the Bethe-Salpeter equation (on r²SCAN's bands) run on Tm4Na5Si4O16F (I-4) finished: binding energy of the lowest singlet exciton by the Bethe-Salpeter equation = 0.798 eV, best-polarised oscillator strength of the first bright exciton = 0.66 per nm³, total oscillator strength of the first bright exciton = 0.22 per nm³, separation of the lowest singlet from the first that isn't dark = 56 meV, height of the first bright exciton above the lowest singlet = 56 meV
r²SCAN with independent particles and G0W0's gap run on Ga4GeSb2Se (I-4) finished: spread of the onset of absorption between polarisations = 0.16 eV, electronic permittivity by independent particles = 13.04, limiting solar efficiency of a film 30 nm thick = 9.0 %, absorption coefficient at 589 nm = 24.27 per μm
HSE06 run on GaBi3O6 (Cmc21) finished: formation energy = -1.3 eV/atom
r2SCAN run on La4Co2Sn5 (C2/m) finished: density = 7.13 g/cm³, energy above competing phases = 52 meV/atom, cohesive energy = 4.43 eV/atom, states at Fermi level = 0.34 per eV per atom
r2SCAN run on ZnSc2N (Cmcm) finished: London penetration depth without defects in r2SCAN, with any correction for spin-orbit coupling = 78 nm, coherence length without defects in r2SCAN, with any correction for spin-orbit coupling = 2742 nm, product of λ and the phonons' mean square energy in r2SCAN, with any correction for spin-orbit coupling = 418 meV², logarithmic mean energy of the phonons that couple in r2SCAN, with any correction for spin-orbit coupling = 24.6 meV
vdW-DF-cx run on Sb2OSe2 (P4/nmm) finished: density = 6.32 g/cm³, energy above competing phases = 56 meV/atom, states at Fermi level = 0.01 per eV per atom
derived from AMSET without the carriers' screening of phonons (r²SCAN's bands fitted to HSE06's, with spin-orbit coupling), and from the phonons' Boltzmann equation (r²SCAN+rVV10) run on Cd2TeSe (R3m) finished: peak figure of merit with electrons at 900 K for the lattice scaled from 300 K = 0.418
r2SCAN run on PbGeO4 (I-4) finished: density = 5.09 g/cm³, energy above competing phases = 240 meV/atom, cohesive energy = 4.18 eV/atom
HSE06 run on RhTl3F6 (Fm-3m) finished: calculated least direct gap = 3.98 eV
r²SCAN, at 0 K, by one route run on BeCdS2 (Pna21) finished: spontaneous polarisation = 64.5 μC/cm²
r2SCAN run on HfBa2S4 (I4/mmm), (0 0 1) slab finished: ionization potential = 4.7 eV
r²SCAN, with independent particles run on Fe6CoGe (R-3m) finished: film's extinction coefficient k at 193 nm = 1.75, film's refractive index n at 193 nm = 1.57, thickness for an optical density of 3 at 193 nm = 62 nm
r2SCAN run on Zn6Ir11B5 (Pmm2) finished: depth of absorption at 30.4 nm by TDDFT = 12.6 nm, depth of absorption at 58.4 nm by TDDFT = 5.9 nm, reflectance at 30.4 nm by TDDFT = 1.99 %, reflectance at 58.4 nm by TDDFT = 21.3 %
r2SCAN run on half-Heusler ScNiSb (F-43m) finished: formation energy = -1.0 eV/atom
r2SCAN run on Co7Ti4Ge6 (Im-3m) finished: shear modulus = 107 GPa, Young's modulus = 267 GPa
r2SCAN run on W3ZnK4O12 (P-1), (0 0 1) slab finished: surface energy = 0.3 J/m2
r2SCAN run on L21 InCu2Tb finished: bulk modulus = 96 GPa
r2SCAN run on Y12Pd6Al (Im-3), (321) surface finished: surface energy = 1.1 J/m2
DD-r²SCANH with spin-orbit coupling run on AlHg2AgS4 (I-42m) finished: calculated band gap = 1.8 eV
BSE on r²SCAN run on Zn2BaO3 (Cmc21) finished: linear dichroism of the O K edge = 0.97 Mb, depth of the O K edge's first peak under the conduction band by the Bethe-Salpeter equation = -1.2 eV
anisotropic Eliashberg theory in r²SCAN run on Ti2La3N6 (I4/mmm) finished: superconducting temperature by anisotropic Eliashberg theory in r2SCAN, with any correction for spin-orbit coupling = 0.0 K
r2SCAN run on TaGdB4 (Pbam) finished: density = 9.52 g/cm³, energy above competing phases = 86 meV/atom, cohesive energy = 6.76 eV/atom, states at Fermi level = 0.14 per eV per atom
PBEsol run on chalcopyrite ZnGeP2 (I-42d), temperature: 300 finished: lattice thermal conductivity along c at 300 K by the Boltzmann equation in PBEsol = 40.67 W/(m K) [lab value: thermal conductivity 36 W/(m K) (along c, 300 K)]
r2SCAN run on CuEr2Ge4O12 (P-1) finished: free path beyond which half of the heat is carried at 300 K by the Boltzmann equation in r2SCAN = 33.6 nm, share of the heat-carrying phonons' scattering that is by four-phonon collisions at 300 K by the Boltzmann equation in r2SCAN = 13.7 %